Rb2Y3BO4N2 (space group R-3m) / an estimate of Ce³⁺'s light (PBEsol ΔSCF and a learned potential's force constants) / estimated Stokes shift of Ce³⁺ 0.26 eV / estimated width of each of Ce³⁺'s two emission bands at 300 K 218 meV
BaCaSiO$_4$ (space group P2$_1$2$_1$2$_1$) / an estimate of Ce³⁺'s light (r2SCAN+U ΔSCF and a learned potential's force constants) / estimated Stokes shift of Ce³⁺ 0.32 eV / estimated width of each of Ce³⁺'s two emission bands at 300 K 227 meV
Sr$_2$LaAlO$_5$ (space group Fmmm) / an estimate of Ce³⁺'s light (PBEsol ΔSCF and a learned potential's force constants) / estimated Stokes shift of Ce³⁺ 0.37 eV / estimated width of each of Ce³⁺'s two emission bands at 300 K 250 meV
BaLaYSiO$_3$N$_2$ (space group Fmmm) / an estimate of Ce³⁺'s light (PBEsol ΔSCF and a learned potential's force constants) / estimated Stokes shift of Ce³⁺ 0.29 eV / estimated width of each of Ce³⁺'s two emission bands at 300 K 223 meV
Li2SrO2 (space group Pnma) / an estimate of Ce³⁺'s light (r2SCAN+U ΔSCF and a learned potential's force constants) / estimated Stokes shift of Ce³⁺ 0.46 eV / estimated width of each of Ce³⁺'s two emission bands at 300 K 272 meV
Ba2Sr2Be2(CN2)3N2 (space group P4/mbm) / an estimate of Ce³⁺'s light (PBEsol ΔSCF and a learned potential's force constants) / estimated Stokes shift of Ce³⁺ 0.38 eV / estimated width of each of Ce³⁺'s two emission bands at 300 K 247 meV
Gd$_8$Lu$_4$Al$_{17}$Si$_3$O$_{45}$N$_3$ (space group P1), site: Gd1 / an estimate of Ce³⁺'s light (PBEsol ΔSCF and a learned potential's force constants) / estimated Stokes shift of Ce³⁺ 0.29 eV / estimated width of each of Ce³⁺'s two emission bands at 300 K 231 meV
calcium silicon nitride (space group I$\bar{4}$2d) / an estimate of Ce³⁺'s light (PBEsol ΔSCF and a learned potential's force constants) / estimated Stokes shift of Ce³⁺ 0.20 eV / estimated width of each of Ce³⁺'s two emission bands at 300 K 181 meV
LiSr$_2$Mg$_2$AlN$_4$ (space group P2$_1$/m) / an estimate of Ce³⁺'s light (PBEsol ΔSCF and a learned potential's force constants) / estimated Stokes shift of Ce³⁺ 0.17 eV / estimated width of each of Ce³⁺'s two emission bands at 300 K 176 meV
Ba2LuZrHO5 (space group Cm) / an estimate of Ce³⁺'s light (r2SCAN+U ΔSCF and a learned potential's force constants) / estimated Stokes shift of Ce³⁺ 0.39 eV / estimated width of each of Ce³⁺'s two emission bands at 300 K 298 meV
Cs$_4$Na$_2$La$_2$H$_3$F$_9$ (space group Pm$\bar{3}$m) / an estimate of Ce³⁺'s light (r2SCAN+U ΔSCF and a learned potential's force constants) / estimated Stokes shift of Ce³⁺ 0.22 eV / estimated width of each of Ce³⁺'s two emission bands at 300 K 301 meV
ordered Li$_4$Sr$_{1.5}$Ca$_{1.5}$Si$_2$N$_6$ (space group P2) / an estimate of Ce³⁺'s light (PBEsol ΔSCF and a learned potential's force constants) / estimated Stokes shift of Ce³⁺ 0.21 eV / estimated width of each of Ce³⁺'s two emission bands at 300 K 194 meV
RbLuO$_2$ (space group R$\bar{3}$m) / an estimate of Ce³⁺'s light (PBEsol ΔSCF and a learned potential's force constants) / estimated Stokes shift of Ce³⁺ 0.26 eV / estimated width of each of Ce³⁺'s two emission bands at 300 K 221 meV
NaGdBr$_4$ (space group P2/c) / an estimate of Ce³⁺'s light (PBEsol ΔSCF and a learned potential's force constants) / estimated Stokes shift of Ce³⁺ 0.14 eV / estimated width of each of Ce³⁺'s two emission bands at 300 K 142 meV
LiBaAl$_3$N$_4$ (space group P4$_2$/m) / an estimate of Ce³⁺'s light (PBEsol ΔSCF and a learned potential's force constants) / estimated Stokes shift of Ce³⁺ 0.08 eV / estimated width of each of Ce³⁺'s two emission bands at 300 K 128 meV
ordered LiBa$_{0.5}$Sr$_{0.5}$GaN$_2$ (space group P2$_1$/c) / an estimate of Ce³⁺'s light (r2SCAN+U ΔSCF and a learned potential's force constants) / estimated Stokes shift of Ce³⁺ 0.36 eV / estimated width of each of Ce³⁺'s two emission bands at 300 K 246 meV